DFT-LDA predicts that ordered InAs₀.₅Sb₀.₅(100) surface (space group P4/nmm) (film 5.7 angstroms in thickness) (remark: doubtful) has a N(E) within ~0.2 eV of E_F of 0.465 states/eV per atom. DFT (PBEsol) predicts that Ti replacing Zr (site 1 of 2) in Zr₃N₂ (space group C2/m) (1-in-21 replacement) has a substitutional energy of 0.5 eV. r2SCAN+rVV10 gives Au substituting for Ga (2-fold site) in FeGa3 (space group P42/mnm) (8.33% Au) (remark: doubtful) a net spin magnetization integrated over the cell of 2.009 μ_B and a largest local magnetic moment (spin contribution) of 1.698 μ_B. DFT (PBEsol) predicts that Cu replacing Pt in WPt₄ (space group C2/m) (1-in-24 replacement) has a N(E) within ~0.4 eV of E_F of 0.752 states/eV per atom. HSE12s gives neutral W on the Mo site (site 1 of 2) in a sheet of ordered W₀.₆Mo₀.₄S₂ (30 atoms/cell) a valence band maximum below the vacuum level of 6.2 eV. DFT (PBEsol) gives neutral Li in an interstitial position in NaYO₂ (space group C2/c) (relative to the pure elements, supercell of 32 atoms) an E_f of 2.4 eV. rev-vdW-DF2 predicts that a neutral Sn vacancy in NbPt₆Sn (space group P4/mmm) (32 atoms/cell) has a N(E) within ~0.4 eV of E_F of 0.510 states/eV per atom. DFT (PBEsol) gives B₂NP(100) surface (space group Pmn2₁) (film 4.3 angstroms in thickness) a valence band maximum below the vacuum level of 5.9 eV. r2SCAN+SOC predicts that In replacing Ga (site 2 of 3) in Ca₂ZnGa₄Al₃ (space group C222) (1-in-12 replacement) has a N(E) within ~0.4 eV of E_F of 0.208 states/eV per atom. r2SCAN meta-GGA gives Ag₂In (space group Pnma) a N(E) within ~0.4 eV of E_F of 0.276 states/eV per atom. HSE06 hybrid DFT gives Ba₂InPbP(010) surface (space group P2₁/m) (film 9.5 angstroms in thickness) (remark: doubtful: this k-mesh is coarse for a metal) an EA of 3.1 eV. EAM (force field) predicts that TaMo₆(112̄0) surface (space group R3̄) (film 11.8 angstroms in thickness) has a γ_surf of 2.4 J/m^2. BEEF-vdW gives Re substituting for V in CV2 (space group P-3m1) (1 in 18) a N(E) within ~0.4 eV of E_F of 0.596 states/eV per atom. r2SCAN meta-GGA predicts that SrAu₂SnS₄(010) surface (space group I222) (film 11.4 angstroms in thickness) has a valence band maximum below the vacuum level of 5.7 eV. HISS predicts that Y₂IrIn(110) surface (space group P4/mmm) (film 4.9 angstroms in thickness) has a calculated energy band gap of 0.0 eV. r2SCAN+D4 gives Cd replacing Ag in AgNO₃ (space group R3̄c) (1-in-6 replacement) a calculated largest gap near E_F of 1.953 eV and a calculated gap between the highest occupied and lowest unoccupied levels of 0.000 eV. r2SCAN meta-GGA gives Ca₆Pt₅Au (space group Immm) a calculated energy band gap of 0.0 eV. HSEsol gives a 2D form of Sn₂PtSe₆ (space group R3̄) (number of layers: 1) a calculated lowest direct bandgap of 2.190 eV. r2SCAN meta-GGA predicts that inverse perovskite Ba₃PbO has a calculated gap between the highest occupied and lowest unoccupied levels of 0.000 eV. Stillinger-Weber (force field) predicts that Zn₄STeSe₂ (space group Pm) has a Voigt–Reuss–Hill shear modulus of 34.30 GPa, a Young's modulus E in the Hill approximation of 90.08 GPa, a max. Γ phonon freq. (computed cell) of 425.2 cm^-1, a ΔE_mix vs. R3m Zn₄STe₃ and R3m Zn₄SSe₃ of 12.24 meV atom⁻¹, a ν_H of 0.313 and an aggregate compressional wave velocity V_P of 4.975 km s⁻¹. r2SCAN meta-GGA predicts that Ti₄RuAlN₂ (space group P6̄m2) has a N(E) within ~0.4 eV of E_F of 0.522 states/eV per atom. DFT (PBEsol) gives Mn₂Ga₅ (space group P4/mbm) a lattice parameter a of 8.651 Å and a c of 2.648 Å. In the lab, it shows a = 8.859, c = 2.709 Å (293 K, diffraction). r2SCAN+rVV10 predicts that NbAlC(110) surface (space group P4/nmm) (film 8.9 angstroms in thickness) has a work function φ of 3.8 eV. r2SCAN+D3(BJ) gives MgPSe₃ (space group R3̄) (remark: doubtful: differences from other cells or methods may come from unequal k-meshes, smearings or other settings) a hole conductivity effective mass (directional harmonic mean) of 0.858 m_e. r2SCAN meta-GGA predicts that La₃RuTe(010) surface (space group C2/m) (film 8.6 angstroms in thickness) has a γ_surf of 0.8 J/m^2. r2SCAN meta-GGA predicts that a thin film exposing the (100) face of SrAu₂Al₂ (thickness t ≈ 9 Å (ordered-cell indices)) has a N(E) within ~0.2 eV of E_F of 0.594 states/eV per atom. DFT (PBEsol) gives a (001) film of TiTa2Ge6 (about 14 Å thick ({0001} on the underlying hexagonal axes)) a lattice parameter a of 4.905 Å, a b-axis lattice constant of 8.520 Å, a nearest-neighbor distance averaged over all atoms of 2.616 Å and a thickness excluding van der Waals radii of 11.54 Å. r2SCAN meta-GGA predicts that BaNi₃(112̄0) surface (space group R3̄m) (film 6.1 angstroms in thickness) has a N(E) within ~0.2 eV of E_F of 0.703 states/eV per atom, a spin polarization P close to the Fermi level of -40.58 % and a largest local magnetic moment (spin contribution) of 0.789 μ_B. PET-OMat-S (machine-learned potential) predicts that Mn₅B₂Ge (space group I4/mcm) has an elastic constant C44 of 137.3 GPa, a max. Γ phonon freq. (computed cell) of 593.9 cm^-1, a ν_H of 0.232, an aggregate compressional wave velocity V_P of 6.656 km s⁻¹, a polycrystalline transverse sound velocity of 3.933 km s⁻¹ and a Debye temperature from elastic constants of 595.2 K. PET-OMAD-S (machine-learned potential) gives Ru replacing Ta in Ta₂Si (space group I4/mcm) (1-in-16 replacement) a substitutional energy of 0.4 eV. WC gives Sb substituting for Te in a sheet of Li2TeI6 (1 in 7) a valence band maximum below the vacuum level of 6.1 eV. DFT (PBEsol) predicts that As substituting for S in CsYbS2 (space group P63/mmc) (1 in 16) has a N(E) within ~0.4 eV of E_F of 3.053 states/eV per atom.